First-principles data

HSE06+D3 predicts that GeAs$_{2}$Se$_{4}$ [R-3m] has a volume of 22 Å³/atom.
r²SCAN predicts that Nb4V2Si5 [Ibam] has a volume of 15 Å³/atom.
vdW-DF3-opt2 gives Zr$_{3}$Te$_{2}$ [I4/mmm] a volume of 25 Å³/atom.
r²SCAN predicts that (CH$_{8}$N$_{5}$)(C$_{4}$N$_{5}$) [P2$_{1}$] has a volume of 11 Å³/atom. As measured, (CH8N5)(C4N5) (P21) has a volume of 10.50 Å³/atom (200 K, diffraction).
r²SCAN predicts that Cu$_{2}$CdIn$_{2}$Se$_{5}$ [Cm] has a volume of 25 Å³/atom.
r²SCAN predicts that BaSbO$_{2}$Cl [Cmcm] has a volume of 21 Å³/atom. Experimentally, it has a volume of 20.63 Å³/atom (diffraction).
r2SCAN+rVV10 predicts that AuGeTe [Pmn2$_{1}$] has a volume of 26 Å³/atom.
r²SCAN predicts that Ga$_{4}$Al$_{2}$O$_{9}$ [P-3c1] has a volume of 9 Å³/atom.
r2SCAN+rVV10 predicts that Er$_{5}$Co$_{2}$Te$_{2}$ [Cmcm] has a volume of 24 Å³/atom.
PBEsol gives CuHg$_{3}$Se$_{4}$ [I-42m] a volume of 26 Å³/atom.
r2SCAN+rVV10 predicts that Mg3Te2Se [Cc] has a volume of 31 Å³/atom.
r²SCAN gives Cu$_{2}$ZnSnTe$_{2}$Se$_{2}$ [C2] a volume of 26 Å³/atom.